DFT results

- monoclinic SnSi11 (Cm, #8), +1.5% biaxial strain in the (001) plane: HSE06@PBE (remark: doubtful: the step to a band edge, which was taken from another method's bands, may not hold here) calculated E_g (direct) 0.881 eV
- Si3Ge3N8 (Pm), -0.75% biaxial strain in the (001) plane: PBE0@PBE calculated E_g (direct) 5.689 eV
- Sr2PbZrO6 (Fm-3m): WC calculated E_g (direct) 2.341 eV
- WSSe (P-6m2), -2.4% biaxial strain in the (0001) plane, other dimensions held: GFN1-xTB (tight binding) calculated E_g (direct) 2.004 eV [expt.: WSSe (alloy, P63/mmc): optical gap 1.77 eV (1 layer, micro-photoluminescence peak)]
- monoclinic GeSi2N4 (Cc, #9), -2.4% uniaxial strain along [010]: PBE calculated E_g (direct) 3.446 eV
- orthorhombic Ba2Cs2Cl3Br3 (Pmm2, #25), on the lattice of Cs2Pb2Cl3Br3: HSE06@PBE calculated E_g (direct) 5.415 eV
- W2MoO9 (Cmmm), -3% biaxial strain in the (100) plane: HSE06@PBE calculated E_g (direct) 2.544 eV
- monoclinic Ga5InP3As3 (Pm, #6): HSE06@PBE calculated E_g (direct) 1.630 eV
- scheelite ThGeO4, +0.75% biaxial strain in the (001) plane: PBEsol calculated E_g (direct) 4.029 eV
- trigonal Mo2ScCsO8 (P-3m1, #164), +0.5% uniaxial strain along [1-100]: HSEsol calculated E_g (direct) 5.072 eV
- cubic Mg2GeO4 (Fd-3m, #227), +1% biaxial strain in the (110) plane: HSE06@PBE calculated E_g (direct) 4.953 eV [expt.: Mg2GeO4 (spinel, Fd-3m): optical gap 5.1 eV (film, spectroscopic ellipsometry)]
- rhombohedral Li4Cl3Br (R-3m, #166), at 4 GPa: HSE06 calculated E_g (direct) 6.728 eV
- orthorhombic HPbOCl (Pnma, #62), +6.75% shear strain between [001] and [010]: rev-vdW-DF2 calculated E_g (direct) 3.370 eV
- tetragonal AlScO3 (I4/mcm, #140): GW (G₀W₀@PBE) calculated E_g (direct) 4.843 eV
- HfPt3Se8, sheet: GFN1-xTB (tight binding) calculated E_g (direct) 0.723 eV
- As2Se3, 2D sheet, +2.4% uniaxial strain along a shortest lattice vector, other dimensions held: HSE06+D3(BJ) calculated E_g (direct) 1.239 eV